Calculated properties

Formula, Space group, Case, experiment, Method, Remark, Result
HfSnS2Se2, "C2/m, #12", -, -, LDA, doubtful: it includes the strain energy of another functional's geometry, ΔH_f -0.89 eV per atom
TiWMoNi, "F-43m, #216", -, -, GGA-PBE, without LO-TO splitting, highest phonon wavenumber at q = 0 (without LO–TO splitting) 248 cm^-1
B2NP, "P3m1, #156", -, -, r²SCAN, -, m_h* (harmonic average over directions) 0.310 m₀
ordered Ga0.75Al0.25As0.5P0.5, "P1, #1", "Ge at the Ga position (Ge(Ga)) (site 3 of 3), 1 in 12", -, LDA, doubtful: it includes the strain energy of another functional's geometry, substitution energy E_sub 1.57 eV
CaMg2Sb2, "P-3m1, #164", "(10-11) facet, 10.6 Å film", -, r²SCAN, -, average nearest-neighbor distance 2.857 Å; film thickness measured between the outermost atomic centers 10.33 Å; smallest interatomic separation 2.741 Å
NaCl-type chromium(II) telluride, -, "(001) facet, 17.2 Å film", -, r2SCAN+rVV10, doubtful: it includes the strain energy of another functional's geometry, surface formation energy 0.55 J/m2
Ga3As2Sb, "Imm2, #44", "(010) facet, 18.5 Å film", -, HSE06@PBE, -, conduction band minimum below the vacuum level 3.79 eV
Hf3TaS3Se5, -, "Cl at the S position (Cl(S)) (site 3 of 3) in a sheet, 11.1% Cl", -, GGA-PBE, "doubtful: the cells may differ in a second way, such as a distortion that only some of them made, so their differences needn't come from the stated change", work function Φ 5.03 eV
IrPt, "Pmmn, #59", "(010) facet, 7.7 Å film", -, GGA-PBE, doubtful: it includes the strain energy of another functional's geometry, surface formation energy 2.30 J/m2
ordered Mg0.5Zn0.5O, "P4/mmm, #123", "(110) facet, 4.2 Å film", -, PBE+D3, -, conduction band minimum below the vacuum level 3.00 eV
MoReSe4, Cm, -, -, PBE+D3(BJ), -, lattice constant a 12.92 Å; unit-cell parameter b 3.233 Å; lattice parameter c 5.688 Å; crystallographic density D_x 8.455 g/cm³; average nearest-neighbor distance 2.513 Å; β (conventional cell) 98.80 °
rutile zinc(II) fluoride, -, "(001) facet, 7.9 Å film", -, PW91, -, conduction band minimum below the vacuum level 4.24 eV
WN (tungsten mononitride), "P63mc, #186", -, WN (P-6m2): volume = 10.23 Å³/atom (diffraction), GGA-PBE, -, average volume per atom 11.9 Å³/atom
BC2P, "Pmm2, #25", -, -, PET-OMAD-S (machine-learned potential), -, average volume per atom 8.2 Å³/atom
CaCoNiAs2, "I-4m2, #119", "(100) facet, 4.0 Å film", -, GGA-PBEsol, -, mean density of states in a window of roughly ±0.2 eV centred on E_F 0.647 states/eV per atom
AgCu5Sn2, "Amm2, #38", "Li at the Cu position (Li(Cu)) (site 1 of 3), 1 in 20", -, GGA-PBEsol, -, mean density of states in a window of roughly ±0.4 eV centred on E_F 0.260 states/eV per atom
Ga3PAs2, "P3m1, #156", "(11-20) facet, 5.9 Å film", -, LDA, -, conduction band minimum below the vacuum level 5.01 eV
PdAu, -, "(001) film, about 12 Å thick ({111} on the underlying cubic axes)", -, LDA, doubtful, mean density of states in a window of roughly ±0.2 eV centred on E_F 0.793 states/eV per atom
Sc5AlN6, "C2/m, #12", "C at the N position (C(N)) (next to 6 Sc), 1 in 12", -, PBE+D2, doubtful: it includes the strain energy of another functional's geometry, substitution energy E_sub 4.01 eV
beta-Ga2O3, C2/m, -, formation enthalpy = -1080 kJ/mol (298 K), optB86b-vdW, doubtful: it includes the strain energy of another functional's geometry, ΔH_f -2.05 eV per atom
TiW, "Pm-3m, #221", "neutral Ti antisite on the W site (Ti(W)), 32-atom cell", -, GGA-PBEsol, -, mean density of states in a window of roughly ±0.4 eV centred on E_F 1.453 states/eV per atom
Mg2CdZn2S5, R3m, "(11-20) surface, 3.9 Å film", -, GGA-PBE, doubtful: it includes the strain energy of another functional's geometry, surface formation energy 0.32 J/m2
Ge3Si4, Imm2, "As substituting for Si (site 6 of 8), 1 in 16", -, LDA, -, calculated HOMO-LUMO gap 0.000 eV
ScGeBiTe4, "R3m, #160", -, -, rev-vdW-DF2, -, ΔH_f -0.53 eV per atom
ordered In0.8Ga0.2P0.4Sb0.6, "Cm, #8", -, -, PET-MAD-S 1.6 (machine-learned potential), -, ΔH_f -0.24 eV per atom
PtAs2 (platinum diarsenide), "P-3m1, #164", -, "PtAs2 (Pa-3): formation enthalpy = -176 kJ/mol, or -0.607 eV per atom (give or take 0.051, at 298 K, from decomposition pressures by torsion effusion)", r²SCAN, -, ΔH_f -0.20 eV per atom
AgInTeSe, "Pmm2, #25", -, -, MACE-MPA-0 (machine-learned potential), -, B_0 38 GPa
K4HfCS6, "Imm2, #44", -, -, GGA-PBEsol, -, calculated lowest direct bandgap 2.059 eV
ordered In0.5Ga0.5P0.5As0.5, -, "thin (11-20)-oriented layer, about 8 Å thick (on the ordered crystal's own axes), with N for the outermost As", -, GGA-PBE, -, E_vac − E_VBM 5.19 eV
Ag2O3, Fdd2, "(010) surface, 12.8 Å film", -, MACE-MPA-0+D3(BJ) (machine-learned potential), -, surface formation energy 1.08 J/m2
TiPdPt2Si3Ge, "Pm, #6", -, -, GGA-PBEsol, -, average volume per atom 15.4 Å³/atom
Si2CGe, "P3m1, #156", "neutral Si monovacancy (V(Si)) (4-fold site), 36-atom cell, from the pure elements", -, GGA-PBE, doubtful, ΔE_f -1.31 eV